{"compound": "RhIn2", "space_group": "I4/mcm", "method": "HSE06", "volume [Å³ per atom]": 20.1}
{"compound": "tetragonal HfWO4", "space_group": "P4/nmm", "system": "+2% isotropic strain within the (001) plane", "method": "PET-OMat-S (machine-learned potential)", "volume [Å³ per atom]": 11.2}
{"compound": "trigonal VPt2SSe5", "space_group": "P3m1", "system": "AFM stacking of FM (10-10) layers", "method": "rVV10", "volume [Å³ per atom]": 21.3}
{"compound": "triclinic C8H7BrO2", "space_group": "P-1", "method": "MACE-MPA-0+D3(BJ) (machine-learned potential)", "remark": "doubtful: it relaxed to a cell whose proportions differ from the given one's by over 8%", "volume [Å³ per atom]": 11.2, "measured": "volume = 10.70 Å³/atom (173 K, diffraction)"}
{"compound": "alpha-ruthenocene (C10H10Ru)", "method": "HSE06+D3", "volume [Å³ per atom]": 9.5, "measured": "volume = 9.71 Å³/atom (292 K, diffraction)"}
{"compound": "tetragonal SnCl2F", "space_group": "I4/mmm", "system": "under 6 GPa", "method": "HSE06", "volume [Å³ per atom]": 26.5}
{"compound": "tetragonal VMo8", "space_group": "I4/mmm", "system": "+2.4% isotropic strain within the (001) plane", "method": "PBEsol", "volume [Å³ per atom]": 15.5}
{"compound": "trigonal Ti6C", "space_group": "P-31m", "method": "HSE06", "volume [Å³ per atom]": 15.6}
{"compound": "monoclinic ZrMo2SnSe8", "space_group": "P2/m", "system": "under 4 GPa", "method": "rev-vdW-DF2", "volume [Å³ per atom]": 21.1}
{"compound": "rhombohedral ordered Mg0.5Zn0.5HfPt2", "space_group": "R-3m", "method": "r2SCAN+SOC", "volume [Å³ per atom]": 16.6}
{"compound": "monoclinic Sc4PTeSeS", "space_group": "P2/m", "method": "r2SCAN", "volume [Å³ per atom]": 20.5}
{"compound": "C23H11F5O2S2", "space_group": "P-1", "system": "at 1.5 GPa", "method": "LDA", "volume [Å³ per atom]": 9.1, "measured": "C23H11F5O2S2 (P-1) at ambient pressure: volume = 11.21 Å³/atom (293 K, diffraction)"}
{"compound": "trigonal AlB5N6", "space_group": "P3m1", "system": "under 6 GPa", "method": "PBEsol", "volume [Å³ per atom]": 6.5}
{"compound": "trigonal ordered Hg0.25Zn0.75S", "space_group": "P3m1", "system": "-2% isotropic strain within the (0001) plane", "method": "CHGNet 0.3.0 (machine-learned potential)", "volume [Å³ per atom]": 21.3}
{"compound": "Pd3Ni3GeSi5", "space_group": "P4mm", "system": "-1.2% uniaxial strain along [110]", "method": "r2SCAN", "volume [Å³ per atom]": 13.0}
{"compound": "orthorhombic NbPdSi", "space_group": "Pnma", "system": "-1% isotropic strain within the (001) plane", "method": "r2SCAN", "volume [Å³ per atom]": 14.9}
{"compound": "monoclinic Ca3Cu3Ga6Sn2Si", "space_group": "C2", "method": "PBEsol", "volume [Å³ per atom]": 19.2}
{"compound": "tetragonal HgAl2Po4", "space_group": "I-4", "system": "+2% isotropic strain within the (001) plane", "method": "r2SCAN", "volume [Å³ per atom]": 36.4}
{"compound": "orthorhombic PbHgSe2", "space_group": "Amm2", "system": "under 1 GPa", "method": "rev-vdW-DF2", "volume [Å³ per atom]": 25.8}
{"compound": "hcp Co", "space_group": "P63/mmc", "system": "ε_[1-100] = -2.4%, uniaxial", "method": "MEAM (force field)", "volume [Å³ per atom]": 10.9, "measured": "unstrained Co (P63/mmc): volume = 11.07 Å³/atom (diffraction)"}
{"compound": "Y4AsSb2Se", "space_group": "P2/m", "method": "r2SCAN", "volume [Å³ per atom]": 27.0}
{"compound": "rhombohedral Ga2In5As2Sb5", "space_group": "R3m", "system": "under 0.5 GPa", "method": "PBEsol", "volume [Å³ per atom]": 30.7}
{"compound": "rhombohedral Nb6V", "space_group": "R-3", "method": "GFN1-xTB (tight binding)", "volume [Å³ per atom]": 17.4}
{"compound": "NiAs-type MgSe", "space_group": "P63/mmc", "method": "B1WC", "volume [Å³ per atom]": 20.1}
{"compound": "C2H2N6O4", "space_group": "P21/c", "system": "at 4.5 GPa", "method": "BEEF-vdW", "volume [Å³ per atom]": 10.0, "measured": "C2H2N6O4 (P21/c) at ambient pressure: volume = 11.47 Å³/atom (293 K, diffraction)"}
{"compound": "Cs2SiH6", "space_group": "Fm-3m", "system": "-2% uniaxial strain along [001]", "method": "r2SCAN", "volume [Å³ per atom]": 17.1}
{"compound": "monoclinic BaSn2O3", "space_group": "C2/c", "method": "MACE-MPA-0 (machine-learned potential)", "volume [Å³ per atom]": 22.1}
{"compound": "blue gold (AuIn2)", "method": "SCAN+rVV10", "volume [Å³ per atom]": 22.4, "measured": "volume = 22.91 Å³/atom (diffraction)"}
{"compound": "orthorhombic Ga6AlPSb6", "space_group": "Imm2", "system": "-3% isotropic strain within the (001) plane", "method": "PBEsol", "volume [Å³ per atom]": 26.3}
{"compound": "rhombohedral Zn2SbFe3O8", "space_group": "R-3m", "method": "PBEsol", "volume [Å³ per atom]": 11.1}
{"compound": "Sb3Ga3N5As", "space_group": "P3m1", "method": "r2SCAN", "volume [Å³ per atom]": 18.1}
{"compound": "orthorhombic YAsTe", "space_group": "Pnma", "method": "r2SCAN", "volume [Å³ per atom]": 25.7}